DFT (PBEsol) run on CaMg9Co2 (space group P6/mmm) finished: formation energy = 0.10 eV/atom
MACE-MPA-0 (machine-learned potential) run on ScInGa2Al4O12 (space group Pm) finished: formation energy = -2.67 eV/atom
PW91 run on HfSnSeSTe2, two-dimensional structure (remark: doubtful: it includes the strain energy of another functional's geometry) finished: formation energy = -0.62 eV/atom
DFT (PBE) run on PdPt2Ni3Ge2Si (space group Pm) finished: formation energy = -0.41 eV/atom
MACE-MPA-0 (machine-learned potential) run on B6O (space group R-3m) finished: formation energy = -0.78 eV/atom
DFT-LDA run on BiSb3STe5 (space group Cm) (remark: doubtful: it includes the strain energy of another functional's geometry) finished: formation energy = -0.11 eV/atom
r2SCAN meta-GGA run on LaY (space group P3m1) finished: formation energy = 0.01 eV/atom
DFT-LDA run on silver pertechnetate (space group I41/a) finished: formation energy = -1.38 eV/atom
AM05 run on tantalum diselenide (space group C2/m) (remark: doubtful: it includes the strain energy of another functional's geometry) finished: formation energy = -0.80 eV/atom
DFT (PBE) run on In2Ga2Sb3P (space group R3m) finished: formation energy = -0.09 eV/atom
DFT-LDA run on Sn4S3Se5 (space group Cm) (remark: doubtful: it includes the strain energy of another functional's geometry) finished: formation energy = -0.39 eV/atom
DFT (PBEsol) run on hexagonal InGaO3 finished: formation energy = -1.82 eV/atom
MACE-MPA-0+D3(BJ) (machine-learned potential) run on tribarium silicate (space group I4/mcm) finished: formation energy = -3.11 eV/atom
PET-OMat-S+D3(BJ) (machine-learned potential) run on strontium thioaluminate (space group Cccm) finished: formation energy = -1.58 eV/atom
DFT (PBE) run on orthorhombic lanthanum tantalate finished: formation energy = -3.23 eV/atom
DFT (PBE) run on ZnInGaTe4 (space group I-4) finished: formation energy = -0.38 eV/atom
DFT-LDA run on 2H-vanadium disulfide (remark: doubtful: it includes the strain energy of another functional's geometry) finished: formation energy = -1.05 eV/atom
vdW-DF-cx run on TaW2Mo3 (space group Cmm2) (remark: doubtful: it includes the strain energy of another functional's geometry) finished: formation energy = -0.04 eV/atom
PET-OMAD-S (machine-learned potential) run on Bi2Sb4Te5Se4, two-dimensional structure finished: formation energy = -0.19 eV/atom
DFT (PBEsol) run on In4Ga4SbAs3Bi4 (space group R3m) finished: formation energy = 0.01 eV/atom
r2SCAN meta-GGA run on PtAu (space group P-6m2) finished: formation energy = 0.05 eV/atom
DFT (PBE) run on ε-Au3In (remark: doubtful: it includes the strain energy of another functional's geometry) finished: formation energy = -0.11 eV/atom
r2SCAN meta-GGA run on MoAlB MAB phase finished: formation energy = -0.48 eV/atom [lab value: formation enthalpy = -132 kJ/mol (layered orthorhombic MoAlB, ceramic, 298 K, thermal analysis and calorimetry with literature data for MoB and Al)]
DFT-LDA run on TiWCN (space group P3m1) (remark: doubtful: it includes the strain energy of another functional's geometry) finished: formation energy = -1.04 eV/atom